Computed values

vdW-DF-cx predicts that In2MoS2 in P-6m2 has a cell volume per atom of 21.4 Å3/atom. r2SCAN gives Ge7Te8 in P-3m1 a cell volume per atom of 29.9 Å3/atom. r²SCAN+rVV10 predicts that WSeS in P31m has a cell volume per atom of 20.2 Å3/atom. r2SCAN gives Ca3Ta2Nb2O8F2 in P21/m a cell volume per atom of 12.6 Å3/atom. r2SCAN gives CsRbGa2TaO5(AsO4) in P21 a cell volume per atom of 16.0 Å3/atom. r2SCAN gives Ta2W2Mo2C3N3 in Imm2 a cell volume per atom of 10.5 Å3/atom. r2SCAN predicts that Pt3Al4Si4 in Ibam has a cell volume per atom of 16.3 Å3/atom. r2SCAN gives Rb2TlGaTe4 in I-42m a cell volume per atom of 36.6 Å3/atom. r²SCAN+U predicts that KCoO2 in R-3m (non-spin-polarized) has a cell volume per atom of 11.0 Å3/atom. Measurements on KCoO2 (P4/nmm) find a volume of 14.36 Å³/atom (diffraction). r²SCAN+U+rVV10 predicts that NiAs2O6 in P-31m has a cell volume per atom of 9.7 Å3/atom. r2SCAN predicts that IrAl4 in C2/m has a cell volume per atom of 16.4 Å3/atom. r2SCAN predicts that rutile CrO2 in P42/mnm has a cell volume per atom of 9.4 Å3/atom. In the lab, CrO2 (P42/mnm) shows a volume of 9.50 Å³/atom (diffraction). vdW-DF-cx predicts that Pt3S2 in R-3m has a cell volume per atom of 20.4 Å3/atom. r2SCAN predicts that Lu2Co3Ni in P4332 has a cell volume per atom of 14.6 Å3/atom. r2SCAN predicts that BeGa2SnAs4 in I-4 has a cell volume per atom of 22.6 Å3/atom. HSE06 predicts that Pb3Sb4O9 in R3 has a cell volume per atom of 19.4 Å3/atom.